* intermetallic Mg2IrZn2 (space group No. 15), (100) facet, 9.1 Å film: GGA-PBEsol E_surf 1.05 J/m²
* intermetallic Co2PtAl3 (space group No. 123), (101) facet, 10.7 Å film: r²SCAN work function φ 3.89 eV
* intermetallic CrMoPt2Ni12 (space group No. 65): r²SCAN theoretical density 11.07 g/cm^3, average nearest-neighbour interatomic distance 2.478 Å, unit cell dimension a 7.120 Å, b-axis lattice constant 10.24 Å, cell parameter along the c axis 5.114 Å, Cr–neighbour distance averaged over the 12 closest atoms 2.570 Å
* defect stannite Ga2ZnSe4, neutral missing Ga atom (v_Ga), 35-atom cell, from the pure elements: r²SCAN defect formation enthalpy ΔH_f 4.55 eV
* hafnium niobium titanium oxide (HfNbTi2O8) (space group No. 21), neutral O self-interstitial (O_i), 36-atom cell: r²SCAN electronic density of states near the Fermi level (within about 0.4 eV) 0.258 states/eV per atom, near-E_F spin polarization 32.16 %, M_tot per cell 0.951 μB, maximum atom-resolved spin moment 0.181 μB
* sodium copper cadmium sulfide (NaCuCdS2) (space group No. 156), Cd-site Al (Al_Cd), 1 in 9: optB86b-vdW (remark: doubtful: it includes the strain energy of another functional's geometry) ΔE_sub -0.16 eV
* Pt2S3Se (space group No. 10), 2D form, 1 layer: r2SCAN+D3(BJ) EA 4.55 eV
* intermetallic Ba4AuGa (space group No. 123): vdW-DF-cx electronic density of states near the Fermi level (within about 0.4 eV) 0.889 states/eV per atom
* intermetallic Mg2In7 (space group No. 162), (0001) facet, 21.9 Å film: HSE theoretical bandgap 0.00 eV
* L21 AlFeCo2: HISS electronic density of states near the Fermi level (within about 0.4 eV) 0.409 states/eV per atom, near-E_F spin polarization -38.35 %, maximum atom-resolved spin moment 3.241 μB; vs observed: CoFe0.5Al0.5 (Pm-3m): ordered moment 2.68 μB (film, 10 nm, for Fe, 300 K, XMCD sum rules)
* LaAl2Si2 (space group I4/mmm), neutral La vacancy, 45-atom cell: r2SCAN+SOC electronic density of states near the Fermi level (within about 0.4 eV) 0.390 states/eV per atom
* Ge3Se2Te (space group No. 11), (010) facet, 6.1 Å film: HSE theoretical bandgap 0.69 eV
* rutile SnO2 (space group No. 136), Sn-site Pd (Pd_Sn), 25% Pd: HSE unit cell dimension a 4.687 Å, cell parameter along the c axis 3.172 Å, average bond length at the dopant site (6 nearest neighbors) 1.998 Å, change in average atomic volume -3.333 %
* Sn2V2S5Se3 (space group No. 6), Sn-site Ga (Ga_Sn) (next to 3 S and 3 Se), 1 in 4: HSE06+D3(BJ) (remark: doubtful: the cells may differ in a second way, such as a distortion that only some of them made, so their differences needn't come from the stated change) M_tot per cell 3.685 μB, maximum atom-resolved spin moment 1.450 μB
* strontium nickel tin silicide (Sr4Ni4Sn7Si) (space group No. 8): r²SCAN aggregate compressional wave velocity V_P 4.223 km/s, polycrystalline transverse sound velocity 2.353 km/s, elastic-constant Debye temperature T_D 272.0 K
* intermetallic MgAg5Ga6 (space group No. 12), (010) facet, 8.8 Å film: DFT-LDA (remark: doubtful) electronic density of states near the Fermi level (within about 0.2 eV) 0.355 states/eV per atom
* Al4Te3S (space group No. 221): MS2 electronic density of states near the Fermi level (within about 0.4 eV) 0.348 states/eV per atom
* TaW2Mo (space group F-43m): DFT-LDA electronic density of states near the Fermi level (within about 0.2 eV) 0.425 states/eV per atom, average Fermi velocity 7.748 10⁵ m/s
* Heusler GaNi2Ti, (110) facet, 4.1 Å film: r²SCAN E_surf 1.89 J/m²
* α-Zn3P2 (space group No. 137): PBEsol0 theoretical largest E_g near the Fermi energy 1.766 eV, theoretical HOMO-LUMO energy gap ΔE_HL 1.766 eV; vs observed: band gap 1.5 eV (tetragonal, direct)
* CdZnSSe (space group Pmn21): PET-OMAD-S (machine-learned potential) volume per atom 23.5 Å^3/atom
* LaTl2BiSe4 (space group P2/m): SOGGA11 bulk modulus B_0 22 GPa
* niobium tungsten telluride (NbWTe4) (space group No. 8): r2SCAN+D3(BJ) unit cell dimension a 13.92 Å, b-axis lattice constant 3.622 Å, cell parameter along the c axis 6.255 Å, theoretical density 8.387 g/cm^3, average nearest-neighbour interatomic distance 2.733 Å, lattice angle β of the conventional cell 98.76 deg
* L21 AlNi2Ta, (110) facet, 6.3 Å film: HSE theoretical bandgap 0.00 eV; vs observed: bulk AlNi2Ta (Heusler, Fm-3m): band gap 0 eV (a metal, no gap)
* tetragonal AgCsCl2, (100) facet, 12.4 Å film: r²SCAN valence band maximum below the vacuum level 5.45 eV
* antifluorite Mg2Ge (space group Fm-3m), (110) surface, 6.7 Å film: r²SCAN average nearest-neighbour interatomic distance 2.717 Å, slab thickness d between the centres of the outermost atoms 4.706 Å, smallest interatomic separation 2.681 Å
* intermetallic Ni2AuCuSn4 (space group No. 164), (10-10) facet, 10.5 Å film: GGA-PBEsol E_surf 1.08 J/m²
* Pd2SbTe3 (space group No. 147), neutral Te self-interstitial (Te_i), 36-atom cell: rev-vdW-DF2 electronic density of states near the Fermi level (within about 0.4 eV) 0.530 states/eV per atom
* Ga4NPAs2 (space group No. 25), P-site S (S_P), 1 in 4: HSE ΔE_sub -0.07 eV
* Sc2SbS (space group Pmmn): r²SCAN volume per atom 21.9 Å^3/atom
* SrH2PbO2Br2 (space group No. 8), (010) facet, 10.1 Å film: sX-LDA theoretical bandgap 3.87 eV
* titanium niobium aluminum carbide (Ti3Nb2Al2C3) (space group No. 160), neutral missing C atom (v_C) (site 1 of 3), 40-atom cell, from the pure elements: r2SCAN+D3(BJ) defect formation enthalpy ΔH_f 2.70 eV